## Cs2SnBr2Cl2 (No. 139)
r2SCAN+rVV10 results
volume: 38.7 Å³/atom

## Rb2Cr3Te2S2 (No. 42)
r2SCAN+rVV10 results
formation energy: -0.83 eV/atom

## BaFe2(PO4)2 (P-1)
DFT (r2SCAN) results
largest atomic magnetic moment: 3.46 μB
magnetization: 0.00 T
FM stabilisation energy against the most favourable competing order: -4 meV per magnetic atom
expt.: BaFe2(PO4)2 (R-3): ordered moment 5 μB (for Fe, powder neutron diffraction)

## Ho3W2B10 (No. 10)
DFT (PBE) results
compression modulus: 208 GPa

## K2NiI6 (No. 128)
r2SCAN+rVV10 results
crystal density: 4.70 g/cm³
energy relative to competing phases: 80 meV per atom
cohesive energy: 2.51 eV/atom

## CsPtAg (P4/mmm)
DFT (r2SCAN) results
crystal density: 6.32 g/cm³
cohesive energy: 2.52 eV/atom
electronic density of states at the Fermi level N(EF): 0.75 per eV per atom

## AcBiFe2O6 (No. 146)
a switching path (energies and Berry phases in r2SCAN+rVV10) results
intrinsic coercive electric field Ec: 9.2 MV/cm

## Cs2MnO3 (No. 63)
r2SCAN+U results
crystal density: 5.32 g/cm³
energy relative to competing phases: 66 meV per atom

## La8Ru3I4 (No. 166)
DFT (PBEsol) results
modulus of volume elasticity: 41 GPa
modulus of rigidity (G): 20 GPa
Young's modulus (Y): 52 GPa

## K2EuNbO4S (No. 129)
DFT (r2SCAN) results
volume: 19.8 Å³/atom

## Ti5Al11 (No. 119)
DFT (r2SCAN) results
net magnetization: 0.00 μB per atom

## NaSbSe2 (No. 15)
hybrid DFT (HSE06) results
calculated smallest direct band-gap energy Eg,dir: 0.90 eV
expt.: NaSbSe2 (Fm-3m): band gap 1.3 eV (298 K, approximate)

## LuSBr (Pmmn)
hybrid DFT (HSE06) results
calculated smallest direct band-gap energy Eg,dir: 3.81 eV

## FeTiO3 (Immm)
r2SCAN+U results
largest atomic magnetic moment: 3.70 μB
magnetization: 0.45 T
FM stabilisation energy against the most favourable competing order: -9 meV per magnetic atom
expt.: FeTiO3 (R-3): ordered moment 4 μB (for Fe, approximate, neutron diffraction)

## Ba2ZrReO6 (No. 123)
DFT (r2SCAN) results
largest atomic magnetic moment: 1.25 μB
magnetization: 0.00 T
FM stabilisation energy against the most favourable competing order: -392 meV per magnetic atom

## Cr3B4 (No. 71)
DFT (PBE) results
formation energy: -0.46 eV/atom
expt.: formation enthalpy -0.4163 eV/atom (orthorhombic, 298 K)

## AgCuInGaSe4 (No. 82)
r2SCAN+rVV10 results
net magnetization: 0.00 μB per atom

## Li4Fe3O7 (No. 5)
r2SCAN+U results
crystal density: 3.37 g/cm³
energy relative to competing phases: 73 meV per atom

## Ni7O8 (P-1)
r2SCAN+U results
formation energy: -1.12 eV/atom

## LiFe2O2(PO4) (No. 21)
r2SCAN+U results
net magnetization: 0.00 μB per atom

## Os3Al (No. 225)
DFT (r2SCAN) results
formation energy: 0.19 eV/atom

## ScIr4Ga3 (Im-3m)
DFT (r2SCAN) results
crystal density: 14.77 g/cm³
energy relative to competing phases: -2 meV per atom
cohesive energy: 5.78 eV/atom
electronic density of states at the Fermi level N(EF): 0.24 per eV per atom

## K3NaZrO4 (No. 215)
hybrid DFT (HSE06) results
volume: 19.1 Å³/atom

## LiBeBO3 (C2221)
DFT (r2SCAN) results
formation energy: -2.64 eV/atom